Computed values

Formula; Symmetry; System; Method; Remark; Result; measured
SrMgSe2; #166; -; GW (G₀W₀@PBE); -; theoretical min. direct gap 3.593 eV; -
BaPbZr2O6; Pmm2; +0.5% uniaxial strain along [010]; GGA-PBEsol; -; "strain energy per atom 0.240 meV/atom; uniaxial stress σ (positive in tension) 1.112 GPa"; -
In3Al3P4As2; #8; -0.8% biaxial strain in the (010) plane; PET-OMat-S+D3(BJ) (machine-learned potential); -; "strain energy per atom 1.214 meV/atom; ⟨σ∥⟩ (tension positive) -1.049 GPa"; -
HfZrSn4S12; -; ultrathin sheet, +4% uniaxial strain along a shortest lattice vector; PBE0@PBE; -; theoretical band gap 2.9 eV; -
Y2Si2O5Se2; #139; at 4 GPa; GGA-PBEsol; -; V/N 13 Å^3/atom; -
Y2Ga3N5; #139; -; rSCAN; -; theoretical band gap 0.9 eV; -
CoTiO2Br2; -; sheet, -1% uniaxial strain in its plane, at right angles to a shortest lattice vector; GGA-PBEsol; -; "largest on-site spin moment 2.401 μ_B; strain energy per atom 0.752 meV/atom; σ2D (uniaxial, tensile positive) -1.218 N/m"; -
AlSc2N3; #139; -; r²SCAN; -; theoretical band gap 0.7 eV; -
B1 zirconium(III) nitride; -; +3% uniaxial strain along [001]; r²SCAN; -; "DOS at the Fermi level 0.337 states/eV per atom; mean magnitude of the group velocity on the Fermi surface 10.04 10⁵ m/s; strain energy per atom 15.31 meV/atom; uniaxial stress σ (positive in tension) 12.96 GPa"; -
diamond (carbon); -; -1.5% biaxial strain in the (001) plane; PBEsol+D3; -; theoretical min. direct gap 5.471 eV; unstrained C (diamond, Fd-3m): smallest direct gap = 7.3 eV
Pb3SeTe2; #187; on the lattice of Ca3SeTe2; HSE06@PBE; -; theoretical min. direct gap 0.612 eV; -
paraelectric SbSI; Pnma; +2.4% uniaxial strain along [010], other dimensions held; r²SCAN+D3(BJ); -; "strain energy per atom 3.236 meV/atom; uniaxial stress σ (positive in tension) 1.443 GPa"; -
InTaC2; #186; -; PET-OMat-S+D3(BJ) (machine-learned potential); without LO-TO splitting; highest-frequency Γ mode without LO–TO splitting 831 cm⁻¹; -
Ba3SnTi2O9; #123; at 15 GPa; r²SCAN; -; theoretical min. direct gap 2.505 eV; -
TiO2; Fd-3m; -1.2% biaxial strain in the (001) plane; LAK; -; electron effective mass 1.02 m₀; unstrained TiO2 (anatase, I41/amd): electron mass = 1 m_e (single crystal)
double perovskite Cs2NaYBr6; -; -; GGA-PBEsol; -; V/N 35 Å^3/atom; volume = 36.12 Å³/atom (diffraction)
Fe2Co3PtNi2; #47; -; GGA-PBEsol; -; ΔEf -0.1 eV atom⁻¹; -
TiNiSi4; #123; -; GGA-PBEsol; -; "elastic stiffness c33 269.2 GPa; elastic stiffness c44 123.0 GPa; unscreened plasma energy averaged over polarisation directions 4.090 eV; free-carrier plasma energy in the ab plane 3.965 eV; intraband plasma frequency ωp (E ∥ c) 4.330 eV; directionally averaged resistivity–mean free path product 15.63 10⁻¹⁶ Ω m²"; -
Zr2TiVSi4; #25; -; r²SCAN; -; electronic density of states near the Fermi level (within about 0.2 eV) 0.473 states/eV per atom; -
InTe; P63/mmc; -; GGA-PBE; -; theoretical band gap 0.0 eV; InTe (I4/mcm): band gap = 0.22 eV (polycrystal, optical absorption)
spinel tritin tetranitride; -; -; PET-OMat-S (machine-learned potential); -; E − E(P63/m) -103.3 meV/atom; -
ScMn2SbO6; #146; -; GGA-PBE; not the ground state; "mass per unit volume 5.197 g cm⁻³; average distance from each atom to its closest neighbor 2.042 Å; a 5.386 Å; c 14.21 Å; mean distance between the scandium site and the 6 closest atoms 2.139 Å"; a = 5.342, c = 14.06 Å (powder, 300 K, combined neutron and X-ray Rietveld refinement)
CsRbFCl; #123; -; PET-MAD-S 1.6 (machine-learned potential); -; "GH 9.43 GPa; Young's modulus E in the Hill approximation 24.05 GPa; elastic stiffness c11 27.56 GPa; elastic stiffness c12 16.57 GPa; elastic stiffness c13 6.45 GPa; elastic stiffness c33 46.93 GPa"; -
SnGeSe2; #31; -0.75% biaxial strain in the (010) plane; rev-vdW-DF2; -; V/N 25 Å^3/atom; -
AgInS2; P3m1; -; RPBE; -; "DOS at the Fermi level 0.242 states/eV per atom; mean magnitude of the group velocity on the Fermi surface 2.011 10⁵ m/s"; -
Al2GaP3; #9; -1.5% biaxial strain in the (001) plane; GFN1-xTB (tight binding); -; V/N 21 Å^3/atom; -
Co2CuAl2; #139; -; GGA-PBEsol; -; "electronic density of states near the Fermi level (within about 0.2 eV) 0.715 states/eV per atom; spin polarization ratio near the Fermi energy -53.53 %; largest on-site spin moment 1.365 μ_B"; -
Mn2SSe; P4mm; +1.5% biaxial strain in the (001) plane; rVV10; -; "a 4.033 Å; c 5.212 Å; mass per unit volume 4.327 g cm⁻³; average distance from each atom to its closest neighbor 2.401 Å; shortest Se–X distance (X in the first shell) 2.499 Å; distance from selenium to the furthest atom in its first coordination sphere 2.499 Å"; -
aluminium trichloride; #12; -; MACE-MPA-0+D3(BJ) (machine-learned potential); -; V/N 23 Å^3/atom; volume = 22.09 Å³/atom (diffraction)
2H-ScCuO2; #194; -; B3LYP; -; theoretical band gap 4.1 eV; ScCuO2 (phase not stated): band gap = 3.5 eV
Ga4Te3S; #65; -; PET-MAD-S 1.6 (machine-learned potential); -; ΔEf -0.3 eV atom⁻¹; -
CoPtNi4Cu2; #156; at 2.5 GPa; GGA-PBEsol; -; "a 2.540 Å; c 32.49 Å; mass per unit volume 11.27 g cm⁻³; average distance from each atom to its closest neighbor 2.447 Å; shortest Ni–X distance (X in the first shell) 2.398 Å; distance from nickel to the furthest atom in its first coordination sphere 2.644 Å"; -